DFT results

Q: What does r2SCAN give for Si2GeSn (space group P3m1) (-3% biaxial strain in the (0001) plane)?
A: The elastic strain energy is 25.19 meV/atom and the average in-plane normal stress (+ tensile, − compressive) is -5.774 GPa.

Q: What does r²SCAN+rVV10 give for Cu3Ti4O12 (space group Im-3) (on the lattice of Cu3Sn4O12)?
A: The near-Fermi-level density of states (DOS, window half-width ≈ 0.4 eV) is 0.329 states/eV per atom.

Task: estimate the r2SCAN result for BVO4 (space group I-4) (+1.6% uniaxial strain along [110], other dimensions held).
Answer: hole effective mass mh* harmonically averaged over directions 2.174 m_e

Q: What does PBE give for cubic HfO2 (space group Fm-3m)?
A: The V/N is 10.8 A^3/atom.
When HfO2 (Fm-3m) is measured, the volume is 11.15 Å³/atom (diffraction).